{"compound": "TiTaS2Te2", "system": "sheet", "method": "PBEsol+SOC", "calculated band gap [eV]": 0.00}
{"compound": "ZnF2", "space_group": "P42/mnm", "system": "on the lattice of NiF2", "method": "HSE03", "calculated band gap [eV]": 5.86, "measured": "unstrained ZnF2 (P42/mnm): band gap = 7.0 eV"}
{"compound": "Fe3CoB4", "space_group": "No. 6", "method": "BLYP", "calculated band gap [eV]": 0.00}
{"compound": "In2PAs", "space_group": "P-4m2", "method": "HSE06", "calculated band gap [eV]": 0.88}
{"compound": "HgInGaSe4", "space_group": "No. 39", "system": "at p = 2 GPa", "method": "HSE06@PBE", "calculated band gap [eV]": 1.10}
{"compound": "Ba2TiSnO6", "space_group": "No. 123", "system": "under biaxial strain of +2% in the (001) plane", "method": "r²SCANh", "calculated band gap [eV]": 2.99}
{"compound": "CaIn2Si2", "space_group": "No. 99", "system": "under biaxial strain of -1% in the (001) plane", "method": "r2SCAN", "calculated band gap [eV]": 0.00}
{"compound": "HfZrS2Se2", "system": "sheet", "method": "LDA (VWN)", "calculated band gap [eV]": 0.53}
{"compound": "thortveitite-type In2Ge2O7", "space_group": "C2/m", "system": "-2.4% uniaxial strain along [001]", "method": "HSEsol", "calculated band gap [eV]": 3.72, "measured": "unstrained In2Ge2O7 (C2/m): band gap = 4.43 eV"}
{"compound": "Y2Ga3AlN6", "space_group": "No. 8", "method": "revTPSS", "calculated band gap [eV]": 1.62}
{"compound": "Pb3GeSi6", "space_group": "R3m", "method": "PBE", "calculated band gap [eV]": 0.00}
{"compound": "AgAuSb", "space_group": "P4/nmm", "method": "PBE", "calculated band gap [eV]": 0.00}
{"compound": "Ti2SiGeN4O2", "space_group": "No. 1", "method": "GW (G0W0 from PBE)", "calculated band gap [eV]": 4.29}
{"compound": "Al3B5As8", "space_group": "No. 6", "method": "vdW-DF-cx", "calculated band gap [eV]": 0.00}
{"compound": "ordered Sc0.75Al0.25N", "space_group": "No. 166", "system": "uniaxial [11-20] strain of +2%", "method": "PBEsol", "remark": "doubtful: the gap is so narrow that the bands may be crossed or inverted", "calculated band gap [eV]": 0.09}
{"compound": "ordered Cd0.5Zn0.5O", "space_group": "No. 115", "method": "PBE0", "calculated band gap [eV]": 2.14}
{"compound": "PbBi", "space_group": "P4/mmm", "system": "-3% biaxial strain in the (110) plane, other dimensions held", "method": "LDA", "calculated band gap [eV]": 0.00}
{"compound": "Pb2TiSnO6", "space_group": "No. 123", "method": "PBEsol+U", "calculated band gap [eV]": 2.01}
{"compound": "Ti2NbN3", "space_group": "No. 65", "method": "LDA", "calculated band gap [eV]": 0.00}
{"compound": "ordered Mg0.5Hg0.5Se", "space_group": "No. 160", "method": "PBEsol", "calculated band gap [eV]": 0.21}
{"compound": "TiSiO4", "space_group": "No. 51", "method": "PBE", "calculated band gap [eV]": 3.32}
{"compound": "bixbyite In2O3", "space_group": "Ia-3", "method": "HSE06@PBE", "calculated band gap [eV]": 2.54, "measured": "optical gap = 3.75 eV (undoped)"}
{"compound": "InB4Sb5", "space_group": "R3m", "method": "r²SCAN+rVV10", "calculated band gap [eV]": 0.00}
{"compound": "Ba2ZrTiO6", "space_group": "No. 123", "system": "uniaxial [110] strain of +1.2%", "method": "HSE06", "calculated band gap [eV]": 3.14, "measured": "unstrained Ba2ZrTiO6 (alloy, Pm-3m): band gap = 3.3 eV (diffuse reflectance)"}